DFT results

At the MACE-MPA-0 (machine-learned potential) level, Ca3AgGa2 (P4/mmm) shows an elastic constant C44 of 29.28 GPa, a Poisson's ratio (Hill average) of 0.211, a longitudinal speed of sound in a polycrystal of 4.036 km/s, a transverse speed of sound in a polycrystal of 2.442 km/s and an elastic Debye temperature of 274.4 K. At the DFT (PBEsol) level, Pt3Zn (I4/mmm) shows a phonon-limited resistivity at 300 K of 34.0 μΩ cm. According to optB86b-vdW, Y4InGaN6 (P2/m) has a computed band gap of 1.10 eV. According to DFT (PBEsol), NaTlSe2S (Cm) has a lattice constant a of 8.850 Å, a lattice constant b of 7.344 Å, a lattice constant c of 4.241 Å, a density of 5.249 g/cm³, a mean distance to the nearest neighbour of 2.554 Å and a mean distance from S to its nearest neighbour of 2.274 Å. At the DFT (r2SCAN) level, SrMgSe2 (R-3m) ((0001) in-plane biaxial strain of +0.5%) shows an energy relative to the unstrained cell of 0.363 meV/atom and a mean in-plane stress, positive in tension of 0.513 GPa. At the DFT (r2SCAN) level, Be2Zn2TeSe3 (C2) shows a volume of 21.1 Å³ per atom. According to DFT (r2SCAN), La2CaAl (P4/mmm) has a density of 4.108 g/cm³, a mean distance to the nearest neighbour of 3.373 Å and a mean distance from the La site to its 13 nearest neighbours of 3.701 Å. In the lab, MgTe (P63mc) shows a volume of 33.00 Å³/atom (diffraction). According to hybrid DFT (HSE06), magnesium telluride (P42/mnm) has a volume of 35.2 Å³ per atom. At the LDA (VWN) level, MgSc3Ag2 (P4/mmm) shows a density of states within about 0.2 eV of the Fermi level of 1.075 states/eV per atom. At the r²SCAN+rVV10 level, KScMnCl6 (P312) shows a largest spin moment on one atom of 4.558 μB. According to DFT (r2SCAN), Mg2ZnCdSe4 (I-4) (remark: without LO-TO splitting) has a highest zone-center phonon of 298 cm⁻¹. According to DFT (r2SCAN), Na2CdI4 (Cmmm) (remark: doubtful) has an electron effective mass of 0.58 electron masses.